Computed values

TiSi2-type TiGe2, under biaxial strain of +2% in the (100) plane by DFT-HSE06 → N(E) within ~0.2 eV of E_F 0.301 states/eV per atom, strain energy 11.78 meV atom⁻¹, mean in-plane stress σ_∥ (positive = tensile) 5.588 GPa
GaRu2Cr (Fm-3m), lattice parameters set to CrMn2Ga values by r²SCAN-L → magnetic moment 0.31 μ_B/atom
Ru3Ta2Zr (P4/mmm) by optB88-vdW (remark: doubtful: it includes the strain energy of another functional's geometry) → E_form -0.42 eV atom⁻¹
Sr2PtSe (R-3m) by PET-MAD-S 1.6+D3(BJ) (machine-learned potential) (remark: without LO-TO splitting) → highest-frequency Γ mode without LO–TO splitting 170 cm-1
AlGa2PAs2 (P3m1), under 2 GPa by PBEsol on HSE06 bands with spin–orbit coupling → spherically averaged electron mobility μ_n (300 K) 295.8 cm2/V·s, μ_n (⊥ c, T = 300 K) 306.5 cm2/V·s, 300 K electron mobility along the crystallographic c-axis 274.3 cm2/V·s, directionally averaged hole mobility at 300 K 548.8 cm2/V·s, hole mobility perpendicular to the c axis at 300 K 750.4 cm2/V·s, μ_h (∥ c, 300 K) 145.8 cm2/V·s
In3N2P (P3m1), +2% uniaxial strain along [11-20] by HISS → strain energy 3.080 meV atom⁻¹, uniaxial stress (tension positive) 2.686 GPa
PtTa (P4/nmm), under biaxial strain of -3% in the (100) plane by MS-B86bl → N(E) within ~0.2 eV of E_F 0.510 states/eV per atom, mean magnitude of the group velocity on the Fermi surface 5.250 10⁵ m/s, strain energy 23.39 meV atom⁻¹, mean in-plane stress σ_∥ (positive = tensile) -7.257 GPa
GaZr4Si (I422) by DFT-PBEsol → E_form -0.68 eV atom⁻¹
A15 PdTi3 by EAM (force field) → highest phonon frequency at q = 0 for the cell used in the calculation 400.4 cm-1
ZrHf2S6 (Cm) by DFT-r2SCAN (remark: without LO-TO splitting) → highest-frequency Γ mode without LO–TO splitting 407 cm-1
CdGeP2 chalcopyrite, under biaxial strain of -2% in the (110) plane by DFT-PBEsol → atomic volume 21.6 Å³ per atom; vs experimental value: unstrained CdGeP2 (I-42d): volume = 22.15 Å³/atom (diffraction)
Co5V (Cmmm) by DFT-r2SCAN (remark: doubtful) → unit-cell edge length a 3.508 angstrom, cell parameter along the b axis 10.74 angstrom, unit-cell parameter c 3.516 angstrom, calculated density 8.662 g/cm3, mean nearest-neighbour distance 2.474 angstrom, mean V–neighbor distance (12 nearest neighbors) 2.511 angstrom
YZn3Cu2 (Cmmm) by DFT-PBEsol → θ_D^el 345.7 K
Sr2Si3GeO10 (P-1) by DFT-r2SCAN → ε_s 11.5
NiCuSrP2 (I-4m2) by DFT-PBEsol → wavenumber of the lowest-lying optical phonon at the Brillouin zone centre (negative if imaginary) 97.48 cm-1, basal-plane resistivity due to electron-phonon scattering at 300 K 18.12 μΩ cm, phonon-limited resistivity along the c axis at 300 K 16.81 μΩ cm, electron-phonon coupling parameter 0.250, electronic mean free path ℓ at 300 K 10.69 nm
KGaPo2 (I4/mcm) by DFT-HSE06 → wavenumber of the lowest-lying optical phonon at the Brillouin zone centre (negative if imaginary) 44.14 cm-1
Ba2LuPO6 (Fm-3m) by PET-MAD-S 1.6 (machine-learned potential) → wavenumber of the lowest-lying optical phonon at the Brillouin zone centre (negative if imaginary) 143.1 cm-1
Cu2AgSiS4 (I-42m) by PET-MAD-S 1.6 (machine-learned potential) → elastic stiffness constant C44 32.05 GPa, Poisson's ratio (Hill) 0.360, longitudinal sound speed in the polycrystalline material 4.909 km s⁻¹, aggregate shear-wave velocity V_S 2.297 km s⁻¹, θ_D^el 290.2 K
In2NbVO8 (P2) by r²SCAN0 → theoretical energy band gap 4.53 eV
In4C3 (R-3m) by DFT-PBEsol → wavenumber of the lowest-lying optical phonon at the Brillouin zone centre (negative if imaginary) 62.55 cm-1
SrTe3 (P4/mbm) by PET-OMat-S (machine-learned potential) → shear modulus (VRH average) 13.14 GPa, polycrystalline Young's modulus (Hill) 35.08 GPa, Poisson's ratio (Hill) 0.335, longitudinal sound speed in the polycrystalline material 2.999 km s⁻¹, aggregate shear-wave velocity V_S 1.494 km s⁻¹, θ_D^el 155.3 K
SnAgAu2 (P4/mmm) by r²SCAN+rVV10 → N(E) within ~0.2 eV of E_F 0.268 states/eV per atom, mean magnitude of the group velocity on the Fermi surface 10.46 10⁵ m/s
2H-NiBaO3, under biaxial strain of +3% in the (0001) plane by DFT-HSE06 → theoretical minimum direct band gap 3.201 eV
HfS2 (Pbcn) by DFT-r2SCAN → theoretical energy band gap 1.16 eV; vs experimental value: HfS2 (P-3m1): band gap = 2.06 eV (20 K, transmittance and thermoreflectance)
CdPb2S2Se (P3m1) by HSE12 → theoretical energy band gap 1.35 eV
AlPt6Mg (P4/mmm) by DFT-HSE06 → E_form -0.76 eV atom⁻¹
In4AlN2Sb3 (R3m) by r²SCAN+D3(BJ)-ATM → atomic volume 24.9 Å³ per atom
Be4CdS4Se (I-4m2) by DFT-PBEsol → ε_s 8.4
AgPt2Ga (I4/mmm) by WC → N(E) within ~0.2 eV of E_F 0.262 states/eV per atom, mean magnitude of the group velocity on the Fermi surface 9.639 10⁵ m/s, directionally averaged bare plasma frequency 6.827 eV, bare in-plane plasma frequency ω_p,ab 6.057 eV, unscreened plasma frequency along c 8.153 eV, mean ρ_0 × λ over crystal directions 11.08 10⁻¹⁶ Ω m²
Nb2Ni (I4/mcm) by HSE12 → N(E) within ~0.2 eV of E_F 0.773 states/eV per atom, shear modulus (VRH average) 57.00 GPa, polycrystalline Young's modulus (Hill) 157.1 GPa, elastic stiffness constant C11 293.3 GPa, elastic stiffness constant C12 212.2 GPa, elastic stiffness constant C13 138.8 GPa
NiCuAg8 (Cmmm), under biaxial strain of -3% in the (001) plane by DFT-r2SCAN → atomic volume 15.6 Å³ per atom
Ta3W2 (C2/m), lattice parameters set to Nb2Ta3 values by DFT-HSE06 → theoretical energy band gap 0.00 eV